Calculated properties

monoclinic Li3Nd2B3O9 in P21/c
functional: HSE06
remark: 4f levels left out
calculated least direct gap: 6.52 eV

rhombohedral PF3 in R-3
functional: HSE06+D3
calculated least direct gap: 7.10 eV
density: 1.95 g/cm³
energy above competing phases: 35 meV/atom

trigonal Ga3InS4 in P3m1
functional: HSE06
calculated least direct gap: 2.31 eV

cubic BiCuBa2 in Fm-3m
functional: HSE06
calculated least direct gap: 0.91 eV

orthorhombic Ba2BiO6As in Cmc21
functional: HSE06
calculated least direct gap: 4.10 eV
calculated band gap with spin-orbit coupling: 3.81 eV
density: 5.66 g/cm³
energy above competing phases: 26 meV/atom

orthorhombic BaRb2GeTe4 in P212121
functional: HSE06
calculated least direct gap: 1.87 eV

zinc blende ScP
functional: r²SCANh
calculated least direct gap: 2.48 eV
density: 2.43 g/cm³
expt.: ScP (Fm-3m): band gap 1.1 eV (p to d gap); ScP (NaCl type, Fm-3m): density 3.365 g/cm³ (powder, x-ray density)

monoclinic BiRbO2 in C2/c
functional: HSE06
calculated least direct gap: 2.96 eV

orthorhombic Ca2MgC3O9 in C2221
functional: r²SCAN
calculated least direct gap: 5.74 eV

hexagonal ScLuO3 in P63cm
functional: HSE06
calculated least direct gap: 4.71 eV

orthorhombic SrGe2O5 in Pnma
functional: HSE06
calculated least direct gap: 4.60 eV

LuAgMgTe3 in R3m
functional: HSE06
calculated least direct gap: 2.35 eV

monoclinic SnPt2O6 in C2/m
functional: HSE06
calculated least direct gap: 2.69 eV
density: 9.52 g/cm³
energy above competing phases: 30 meV/atom

trigonal YDyO2S in P3m1
functional: HSE06
remark: 4f levels left out
calculated least direct gap: 4.37 eV
calculated band gap with spin-orbit coupling: 4.04 eV

monoclinic Au2Zn2CuAgSi2Te8 in P2
functional: HSE06
calculated least direct gap: 1.06 eV

orthorhombic IO2F in Pca21
functional: HSE06
calculated least direct gap: 4.61 eV
calculated band gap with spin-orbit coupling: 4.41 eV

trigonal Ga2Si2As2TeSe in P3m1
functional: HSE06
calculated least direct gap: 1.60 eV

tetragonal IrBa2H5 in P4/nmm
functional: HSE06
calculated least direct gap: 0.79 eV

rhombohedral AlCdSbSe in R3m
functional: HSE06
calculated least direct gap: 1.27 eV

rhombohedral Bi3NaO6 in R3
functional: r²SCANh
calculated least direct gap: 2.21 eV
density: 8.26 g/cm³
energy above competing phases: 62 meV/atom

NaScS2 in R-3m
functional: HSE06
calculated least direct gap: 3.68 eV

tetragonal AlNi2Hf2As in I-42d
functional: r²SCAN
calculated least direct gap: 0.70 eV

rhombohedral Bi2Se3 in R-3m
functional: HSE06+D3
calculated least direct gap: 0.58 eV
density: 7.98 g/cm³
energy above competing phases: -63 meV/atom
expt.: band gap 0.3 eV (quintuple-layer structure, ARPES), density 7.5 g/cm³ (hexagonal, 298 K)

trigonal Ge3SeS2 in P3m1
functional: HSE06
calculated least direct gap: 0.96 eV